Computed values

According to PET-OMat-S (machine-learned potential), Ge1 Hf3 O8 (space group P-4m2, #115) (at a pressure of 12 GPa) has an average volume per atom of 10.4 Å³/atom.

As measured, unstrained SrAg2Si2 (I4/mmm) has a = 4.383, c = 10.464 Å (X-ray powder diffraction). As measured, unstrained SrAg2Si2 (ThCr2Si2 type, I4/mmm) has a density of 5.94 g/cm³ (X-ray density, X-ray diffraction). At the PBEsol level, SrAg2Si2 (space group I4/mmm) (+1% biaxial strain in the (001) plane) shows a cell length a of 4.384 angstrom, a unit-cell parameter c of 10.28 angstrom, a ρ<sub>calc</sub> of 6.045 g/cm^3, a ⟨d<sub>NN</sub>⟩ of 2.638 angstrom, a d<sub>min</sub>(Ag–first shell) of 2.601 angstrom and a d<sub>max</sub> from Ag to its first coordination shell of 2.601 angstrom.